DFT results

Formula; Space group; Case; Theory; Remark; Result; measured
MgIn₂SnO₆ (magnesium indium tin oxide); P-3m1; -; r²SCAN+rVV10; doubtful: it includes the strain energy of another functional's geometry; E_form -1.9 eV per atom; -
TaCu₃ intermetallic; Fm-3m; -; PBEsol; -; compression modulus 195 GPa; -
zinc-blende mercury sulfide; -; under biaxial strain of +3% in the (001) plane; LDA+SOC; without LO-TO splitting; highest phonon wavenumber at q = 0 (without LO–TO splitting) 186 1/cm; HgS (F-43m): highest zone-centre phonon = 177 cm⁻¹ (film, optical spectra)
TaAgCu₂ intermetallic; P4/mmm; -; LDA; -; mean atomic volume 14 Å³/atom; -
CoAlGe (cobalt aluminum germanide); P4/nmm; under biaxial strain of +2% in the (110) plane; WC; -; "DOS near E_F (about ±0.2 eV) 0.435 states/eV per atom; spin polarization near E_F 26.30 %; max. atomic spin moment m_s 0.442 μB"; -
CsRbHCl; R3m; under biaxial strain of +1.6% in the (0001) plane; LDA; -; calculated direct gap E_g,dir 3.372 eV; -
Ga4AlN2As3; R3m; -; PET-OMAD-S (machine-learned potential); -; "elastic constant C44 37.77 GPa; ν (Hill average) 0.316; Vickers hardness (empirical model) 5.787 GPa; isotropic aggregate V_P 5.194 km/s; transverse wave speed c_T in a polycrystalline solid 2.696 km/s; Debye temperature derived from elastic moduli 345.4 K"; -
LaYCu₂O₂Te₂; P4mm; -; r²SCAN; -; mean atomic volume 20 Å³/atom; -
CdZn3W4O16; P2; +1% biaxial strain in the (100) plane; r²SCAN; -; mean atomic volume 11 Å³/atom; -
silica; C2; -; HISS; -; lowest zone-centre optic mode frequency (negative when imaginary) 28.65 1/cm; -
Cd3PBrI2; Pm; -; rMGGAC; -; calculated bandgap energy 2.3 eV; -
Li2TaNbSe6; R3; -; PBEsol+DMFT; -; calculated bandgap energy 0.9 eV; -
MgHgSi₂As₃P; P1; -; HSE06; -; average electron effective mass 0.15 m0; -
CaPtGa; P63/mmc; -; HSE06; -; DOS near E_F (about ±0.2 eV) 0.490 states/eV per atom; -
Pt₃Te₂ (platinum telluride); R32; -; r²SCAN; -; "DOS near E_F (about ±0.2 eV) 0.296 states/eV per atom; intraband plasma frequency ω_p (isotropic average) 3.754 eV; free-carrier plasma energy in the ab plane 3.754 eV; c-axis Drude plasma frequency 3.753 eV; product of resistivity and electron mean free path, averaged over directions 22.39 10⁻¹⁶ Ω m²; product of resistivity and electron mean free path in the ab plane 21.76 10⁻¹⁶ Ω m²"; -
Co4Ga3Ge; P4/mmm; -; SevenNet-l3i5 (machine-learned potential); -; mean atomic volume 12 Å³/atom; -